Calculations on YLuIn<sub>2</sub>O<sub>6</sub> (I-42m) with mBJ yield a computed smallest direct gap of 3.653 eV. Calculations on Co<sub>2</sub>PtNi<sub>2</sub> (R3m) (+2.4% equibiaxial strain in (0001), other strain components zero) with DFT (PBEsol) yield a density of states within about 0.2 eV of the Fermi level of 1.299 states/eV per atom, a spin polarisation near the Fermi level of -74.08 %, a largest spin moment on one atom of 1.804 μB and a mean in-plane stress, positive in tension of 12.25 GPa. With PET-OMat-S (machine-learned potential), we obtain for Li<sub>2</sub>InHg (Fm-3m) (2 GPa) a bulk modulus of 43 GPa. Calculations on BaTe<sub>2</sub> (I4/mcm) ((001) in-plane biaxial strain of -1%) with DFT (PBEsol) (remark: doubtful: the gap is so narrow that the bands may be inverted) yield a mean electron effective mass of 0.34 m_e. With vdW-DF-cx, we obtain for a sheet of MgI<sub>2</sub> (+1.6% in-plane uniaxial strain perpendicular to the shortest lattice vector) an ionization energy of 6.25 eV. With DFT (PBEsol), we obtain for BaTiN2 (P-6m2) (remark: doubtful: it relaxed to a cell whose proportions differ from the given one's by over 8%) a computed band gap of 0.00 eV. With PW91, we obtain for AlB2P3 (P3m1) (remark: doubtful: the gap is so narrow that the bands may be inverted) a hole mass (harmonic mean over directions) of 0.366 m_e. With PET-OMat-S (machine-learned potential), we obtain for RuCoNi3Al5 (Amm2) (-3% uniaxial strain along [010]) a volume of 12.2 Å³/atom. Calculations on BaCaTi<sub>2</sub>O<sub>6</sub> (P4mm) with MS2 (remark: doubtful) yield a mean electron effective mass of 0.75 m_e. With DFT (PBE), we obtain for La<sub>2</sub>RuAlO<sub>6</sub> (P4/mmm) (4.5 GPa) a net magnetic moment of 0.06 μB/atom. In the lab, LuTaO4 (P2/c) shows a volume of 11.92 Å³/atom (diffraction). With SevenNet-l3i5 (machine-learned potential), we obtain for M'-LuTaO<sub>4</sub> (P2/c) a volume of 12.6 Å³/atom. With HSE06@PBE, we obtain for CsKH<sub>2</sub>F<sub>4</sub> (I422) (+2.4% equibiaxial strain in (001), other strain components zero) a computed smallest direct gap of 8.592 eV.